Task: estimate the WC result for YMn2Si2 (I4/mmm).
Answer: net moment 0.67 μB per atom

Q: What does DFT-r2SCAN give for orthorhombic BaAg2MoS4 (I222) (remark: not the ground state)?
A: The energy of formation is -0.89 eV per atom.

Task: estimate the DFT-HSE06 result for tetragonal MgAg2SnS4 (P-42m).
Answer: lattice constant a 5.662 Å, lattice constant c 6.005 Å, density 4.200 g/cm³, mean distance to the nearest neighbour 2.459 Å, shortest distance from S to its first shell of neighbours 2.414 Å and longest distance from S to its first shell of neighbours 2.569 Å

Task: estimate the DFT-HSE06 result for rhombohedral ordered Cd0.2Zn0.8O (R3m) (under biaxial strain of +2% in the (0001) plane).
Answer: volume 13.0 Å³ per atom

Q: What does EV93 give for monoclinic potassium trifluorostannate(II) (KSnF3) (P2_1/m)?
A: The mean electron mass is 0.87 electron masses.

Task: estimate the DFT-r2SCAN result for rhombohedral Mg2Sc3AlO8 (R-3m) (remark: doubtful).
Answer: hole mass (harmonic mean over directions) 1.189 m_e

Task: estimate the rVV10 result for trigonal SnPt2SSe5 (P3m1).
Answer: lowest optical phonon at the zone centre (negative if imaginary) 24.06 cm⁻¹

Task: estimate the SevenNet-l3i5+D3(BJ) (machine-learned potential) result for tetragonal Zn2PbGeP4 (I-4).
Answer: volume 21.8 Å³ per atom

Task: estimate the vdW-DF-cx result for ZrNb2C2 (R-3m).
Answer: volume 13.5 Å³ per atom

Task: estimate the DFT-r2SCAN result for hexagonal caesium iodide (CsI) (P6_3/mmc).
Answer: energy relative to the CsCl type structure 65.08 meV/atom

In the lab, LiZnP (F-43m) shows an electron mobility of 25 cm²/(V s) (1e+16 carriers per cm³, 295 K, Hall mobility, Hall effect). In the lab, unstrained LiZnP (F-43m) shows a hole mobility of 25 cm²/(V s) (295 K, Hall mobility, van der Pauw Hall effect).
Q: What does PBEsol on HSE06 bands+SOC give for Nowotny–Juza lithium zinc phosphide (under biaxial strain of -1% in the (111) plane)?
A: The electron mobility at 300 K (mean over directions) is 253.7 cm²/(V s), the electron mobility at 300 K (in the strained plane, on average) is 254.2 cm²/(V s), the electron mobility at 300 K (normal to the strained plane) is 252.7 cm²/(V s), the hole mobility at 300 K (mean over directions) is 161.3 cm²/(V s), the hole mobility at 300 K (in the strained plane, on average) is 198.2 cm²/(V s) and the hole mobility at 300 K (normal to the strained plane) is 87.40 cm²/(V s).

Task: estimate the BEEF-vdW result for tetragonal Mg4IrCu (I422).
Answer: energy of formation -0.27 eV per atom

Task: estimate the r2SCAN+SOC result for cubic Cd7Sn (Fm-3m).
Answer: density of states within about 0.2 eV of the Fermi level 0.333 states/eV per atom

Q: What does DFT-r2SCAN give for hexagonal SrAl2As2 (P6_3/mmc)?
A: The hole mass (harmonic mean over directions) is 0.186 m_e.

Task: estimate the SevenNet-l3i5 (machine-learned potential) result for cubic calcium difluoride (under +3.38% shear between [110] and [001]).
Answer: energy relative to the unstrained cell 1.406 meV/atom and shear stress 0.955 GPa

Q: What does DFT-HSE06 give for orthorhombic B5N3PAs (Imm2)?
A: The theoretical band gap is 1.17 eV.

Q: What does HISS give for orthorhombic Mg3ZnSe2Te2 (Amm2)?
A: The theoretical smallest direct gap is 2.695 eV.

In experiments on unstrained Sc2Si2O7 (C2/m), the volume is 11.47 Å³/atom (diffraction).
Task: estimate the DFT-r2SCAN result for thortveitite (Sc2Si2O7) (C2/m) (+0.5% uniaxial strain along [001]).
Answer: volume 11.5 Å³ per atom

Q: What does DFT-r2SCAN give for cubic YScCuNi (F-43m)?
A: The density of states within about 0.2 eV of the Fermi level is 0.701 states/eV per atom, the mean Fermi velocity is 4.921 10⁵ m/s, the Drude plasma energy (mean over directions) is 5.357 eV and the resistivity times mean free path, ρλ (mean over directions) is 9.235 10⁻¹⁶ Ω m².

Q: What does DFT-r2SCAN give for rhombohedral Sn3Ge2SiN8 (R3m) (remark: without LO-TO splitting)?
A: The top optical phonon is 803 cm⁻¹.

Q: What does DFT-HSE06 give for cubic Ag3VTe4 (P-43m)?
A: The theoretical band gap is 1.36 eV.

Q: What does HISS+SOC give for trigonal In3AlAs2Sb2 (P3m1) (under 2 GPa)?
A: The theoretical smallest direct gap is 0.281 eV.

Q: What does DFT-HSE06 give for monoclinic Sr2Pd2Mn2Si3Ge (C2) (remark: doubtful)?
A: The highest zone-centre vibration of the computed cell is 324.3 cm⁻¹ and the energy of mixing from SrPdMnGe2 and SrPdMnSi2 in the I-4m2 structure is -0.578 meV/atom.

Q: What does DFT-r2SCAN give for orthorhombic TiMo2Ru (Immm) (lattice fixed to that of TiV2Ru)?
A: The electron-phonon coupling constant λ is 0.438 and the electrons' mean free path at 300 K is 10.17 nm.

Task: estimate the LAK result for monoclinic Na2In2TeSe3 (C2).
Answer: theoretical smallest direct gap 2.108 eV

Q: What does r2SCANh give for orthorhombic magnesium aluminium oxide (MgAl2O4) (Cmcm)?
A: The theoretical smallest direct gap is 7.095 eV.

Task: estimate the HSE06+BSE result for rhombohedral scandium orthoaluminate (ScAlO3) (R32).
Answer: binding energy of the lowest direct exciton 0.970 eV, energy of the lowest bright exciton 5.482 eV and refractive index at 589 nm with excitons 2.030

Task: estimate the PET-OMat-S (machine-learned potential) result for tetragonal Ca6Mg2Cu3Ag (I4mm).
Answer: transverse speed of sound in a polycrystal 2.180 km/s and elastic Debye temperature 244.7 K

Q: What does TASK give for Li2ScTlS2Se2 (P1)?
A: The mean electron mass is 0.70 electron masses.

Task: estimate the DFT-r2SCAN result for tetragonal Nb3Mo2Rh (P4/mmm).
Answer: resistivity from phonons at 300 K (in the basal plane) 20.87 μΩ cm, resistivity from phonons at 300 K (along c) 28.45 μΩ cm, electron-phonon coupling constant λ 0.459 and electrons' mean free path at 300 K 8.691 nm

Task: estimate the DFT-HSE06 result for NaLiSe (P4/nmm).
Answer: theoretical smallest direct gap 3.414 eV

Q: What does BEEF-vdW give for ThCr2Si2-type SrCo2Si2 (I4/mmm)?
A: The energy of formation is -0.48 eV per atom.